First-principles data

At the DD-r2SCANH level, Ba2TlTaO6 (space group Fm-3m) (on the lattice of Ra2TlTaO6) shows a calculated min. direct gap of 4.422 eV. At the HSE06 hybrid DFT level, chalcopyrite Ga$_{0.5}$Al$_{0.5}$N shows a calculated min. direct gap of 4.239 eV. At the B1WC level, β-MoSi$_2$ (+2.4% biaxial strain in (10-10), no Poisson relaxation) shows a calculated min. direct gap of 1.278 eV. At the r2SCAN meta-GGA level, ZnAl$_2$SnN$_4$ (space group I-42m, #121) shows a calculated min. direct gap of 2.064 eV. At the r2SCAN+SOC level, BeZnGe$_2$P$_2$As$_2$ (space group P1, #1) shows a calculated min. direct gap of 1.433 eV. At the BEEF-vdW level, monoclinic ZrO$_2$ (space group P2$_1$/c, #14) (uniaxial strain ε = -1.2% along [010]) shows a calculated min. direct gap of 3.826 eV. Experimentally, unstrained ZrO2 (monoclinic, P21/c) has a smallest direct gap of 5.3 eV (electron energy loss spectroscopy). According to BEEF-vdW, Hf$_2$SnS$_3$Se$_3$ (space group P3m1, #156) (under biaxial strain of +3% in the (0001) plane) has a calculated min. direct gap of 0.742 eV. At the HISS level, Pb$_3$ZnSn$_2$Te$_6$ (space group Amm2, #38) (using the Pb$_3$CdSn$_2$Te$_6$ cell parameters) (remark: doubtful) shows a calculated min. direct gap of 1.268 eV. At the DFT-LDA level, BeMgCd$_2$Te$_4$ (space group P-42m, #111) (under biaxial strain of -0.8% in the (001) plane) shows a calculated min. direct gap of 1.298 eV. At the PBE0 level, elpasolite Cs$_2$AgBiCl$_6$ shows a calculated min. direct gap of 4.548 eV. At the DFT (PBEsol) level, ilmenite MgSnO$_3$ shows a calculated min. direct gap of 2.942 eV. According to HSE06 hybrid DFT, NaInSiF$_6$ (space group P312, #149) has a calculated min. direct gap of 5.465 eV. At the HSE06+D3(BJ) level, Ga$_2$BiSbSe$_4$Te$_2$ (space group Cm, #8) (using the In$_2$BiSbSe$_4$Te$_2$ cell parameters) shows a calculated min. direct gap of 0.469 eV. According to HSEsol, BaAu$_2$P$_4$ (space group Fddd, #70) has a calculated min. direct gap of 1.086 eV. At the HSE06 hybrid DFT level, SbInSe$_3$ (space group R3c, #161) shows a calculated min. direct gap of 1.501 eV and a hole effective mass (harmonic mean over directions) of 0.725 mₑ. Experiment gives SbInSe3 (Pnma) a band gap of 0.92 eV (optical measurement). According to AM05, ScNiAs (space group F-43m) has a calculated min. direct gap of 1.310 eV.